DFT results

- CdZn5S3Se3 in No. 156: PBEsol (remark: doubtful) average electronic part of the relative permittivity 6.958, static refractive index n(0) averaged over directions 2.638
- zinc-blende aluminum arsenide in No. 216: r²SCAN average electronic part of the relative permittivity 8.219, static refractive index n(0) averaged over directions 2.867, extraordinary minus ordinary refractive index 0.000 [experiment: electronic permittivity = 8.16, refractive index = 3.18 (near the band-gap wavelength)]
- scheelite-type yttrium orthovanadate in No. 88: PBE average electronic part of the relative permittivity 4.967, static refractive index n(0) averaged over directions 2.229, extraordinary minus ordinary refractive index -0.109 [experiment: YVO4 (tetragonal, I41/amd): refractive index = 2.1 (single crystal, average index), size of the birefringence = 0.23 (single crystal, at 589 nm)]
- Cs3KAg2Bi2 in No. 6: PBE (remark: doubtful) average electronic part of the relative permittivity 7.850, static refractive index n(0) averaged over directions 2.802
- ScAlIn2O6 in No. 146: PBEsol average electronic part of the relative permittivity 4.554, static refractive index n(0) averaged over directions 2.134, extraordinary minus ordinary refractive index -0.072
- Na2CoAlO4 in No. 12: PBEsol (remark: doubtful) average electronic part of the relative permittivity 4.784, static refractive index n(0) averaged over directions 2.187
- Ga3Al2P2As3 in No. 44: PBE (remark: doubtful) average electronic part of the relative permittivity 11.00, static refractive index n(0) averaged over directions 3.316
- LaYAl2O6 in No. 155: LDA average electronic part of the relative permittivity 4.489, static refractive index n(0) averaged over directions 2.119, extraordinary minus ordinary refractive index -0.035
- yttrium trifluoride (YF3) in No. 221: PBE average electronic part of the relative permittivity 1.966, static refractive index n(0) averaged over directions 1.402, extraordinary minus ordinary refractive index 0.000 [experiment: YF3 (Pnma): electronic permittivity = 2.453 (along c, 295 K, polarized infrared reflectance), refractive index = 1.46 (at 2500 nm)]
- GaAl2P2As in No. 44: PBEsol average electronic part of the relative permittivity 9.573, static refractive index n(0) averaged over directions 3.094
- beta-alane: PBEsol average electronic part of the relative permittivity 3.608, static refractive index n(0) averaged over directions 1.899, extraordinary minus ordinary refractive index 0.000
- LaY2AlO6 in No. 146: PBEsol average electronic part of the relative permittivity 4.316, static refractive index n(0) averaged over directions 2.078
- In3Al2GaN6 in No. 157: LDA (remark: doubtful) average electronic part of the relative permittivity 6.517, static refractive index n(0) averaged over directions 2.553
- Li2TaNbO6 in Amm2: LDA average electronic part of the relative permittivity 3.382, static refractive index n(0) averaged over directions 1.839
- AlRhTa2O8 in Imm2: PBEsol (remark: doubtful) average electronic part of the relative permittivity 6.496, static refractive index n(0) averaged over directions 2.549
- InGaSc2O6 in No. 8: PBEsol average electronic part of the relative permittivity 4.604, static refractive index n(0) averaged over directions 2.146
- SiGe3C4 in P-43m: PBEsol average electronic part of the relative permittivity 7.788, static refractive index n(0) averaged over directions 2.791, extraordinary minus ordinary refractive index 0.000
- In2Ga2S3Se in No. 6: PBEsol average electronic part of the relative permittivity 11.03, static refractive index n(0) averaged over directions 3.321
- MgZnTe2 in No. 156: PBEsol (remark: doubtful) average electronic part of the relative permittivity 7.218, static refractive index n(0) averaged over directions 2.687
- In3Al3SbP2As3 in No. 157: PBE (remark: doubtful) average electronic part of the relative permittivity 11.53, static refractive index n(0) averaged over directions 3.396
- TiGeN2O in Cm: PBEsol average electronic part of the relative permittivity 5.864, static refractive index n(0) averaged over directions 2.422
- InGaZnO4 in Imma: PBEsol average electronic part of the relative permittivity 4.521, static refractive index n(0) averaged over directions 2.126 [experiment: InGaZnO4 (phase not stated): electronic permittivity = 3.6]
- hexagonal LaH3O3 in No. 176: PBEsol average electronic part of the relative permittivity 3.503, static refractive index n(0) averaged over directions 1.872, extraordinary minus ordinary refractive index 0.075 [experiment: refractive index = 1.76 (at 589 nm, only one index listed)]
- wurtzite aluminium phosphide: PBE average electronic part of the relative permittivity 8.200, static refractive index n(0) averaged over directions 2.864 [experiment: AlP (sphalerite, F-43m): electronic permittivity = 7.5 (derived from refractive index measurements); AlP (zincblende, F-43m): refractive index = 3 (at 500 nm)]